DFT results

Sr4Zn (Pm-3m, cubic) was studied in LDA, where its cell volume per atom equals 44 A^3/atom.
Within r2SCAN, Cu3NCl2I (Pm) is found to have a cell volume per atom of 21 A^3/atom.
Within LDA, 3R-silver indium oxide (+2% uniaxial strain along [11-20]) is found to have a cell volume per atom of 14 A^3/atom. Experiment gives unstrained AgInO2 (R-3m) a volume of 14.63 Å³/atom (diffraction).
Within LDA, Sn2As2Te5 (P-3m1, trigonal) (-1% biaxial strain in the (0001) plane) is found to have a cell volume per atom of 28 A^3/atom.
Sr2IrH5 (I4mm, tetragonal) (+1.2% uniaxial strain along [001]) was studied in mBEEF, where its cell volume per atom equals 14 A^3/atom.
InBiS3 (C2/m, monoclinic) was studied in HSE06+D3(BJ), where its cell volume per atom equals 24 A^3/atom.
ZrNiCuSi2 (I-4m2) was studied in r2SCAN, where its cell volume per atom equals 14 A^3/atom.
Within SevenNet-l3i5+D3(BJ) (machine-learned potential), Cs2OsO2Br4 (C2/m, monoclinic) is found to have a cell volume per atom of 31 A^3/atom.
Cs2AuCl (R3m, rhombohedral) was studied in SCAN+rVV10, where its cell volume per atom equals 43 A^3/atom.
WPdCo (Cmcm) was studied in r2SCAN, where its cell volume per atom equals 13 A^3/atom.
Ba2SeS2 (Cmc2_1, orthorhombic) was studied in PBEsol, where its cell volume per atom equals 29 A^3/atom.
Within r2SCAN+D3(BJ), Bi2SSe2 (R-3m, rhombohedral) is found to have a cell volume per atom of 28 A^3/atom.
Ti2GeSi2 (Immm, orthorhombic) was studied in LDA, where its cell volume per atom equals 15 A^3/atom.
TiCoAl (I4mm, tetragonal) (-1% uniaxial strain along [001]) was studied in PBEsol, where its cell volume per atom equals 13 A^3/atom.
HfCuSi2 (P4/nmm, tetragonal) (-2.4% biaxial strain in the (001) plane) was studied in r2SCAN+SOC, where its cell volume per atom equals 15 A^3/atom.
Within SOGGA, Mg2SiO4 (P-3m1) is found to have a cell volume per atom of 10 A^3/atom. In experiments on Mg2SiO4 (Pnma), the volume is 10.37 Å³/atom (295 K, diffraction).
wurtzite-derived zinc silicon nitride (+1% biaxial strain in the (001) plane) was studied in MACE-MPA-0 (machine-learned potential), where its cell volume per atom equals 11 A^3/atom.
Within PBEsol, SrMgAu2Al2 (P-3m1) is found to have a cell volume per atom of 21 A^3/atom.
CdSn3Se4 (P4/mmm, tetragonal) was studied in BEEF-vdW, where its cell volume per atom equals 28 A^3/atom.
Within N12, Cu2ZnSnS2Te2 (Fmm2, orthorhombic) (at 8 GPa) is found to have a cell volume per atom of 21 A^3/atom.
ordered Si0.5Sn0.5 (P6_3mc, hexagonal) (-0.5% biaxial strain in the (0001) plane) was studied in PBEsol, where its cell volume per atom equals 27 A^3/atom.
Ag2In3 (P-3m1, trigonal) was studied in r2SCAN, where its cell volume per atom equals 23 A^3/atom.
monoclinic Cu2SiS3 (+2.4% uniaxial strain along [001]) was studied in PBE0, where its cell volume per atom equals 18 A^3/atom.
Within PBEsol, La2SnSe4 (C2/m, monoclinic) is found to have a cell volume per atom of 31 A^3/atom.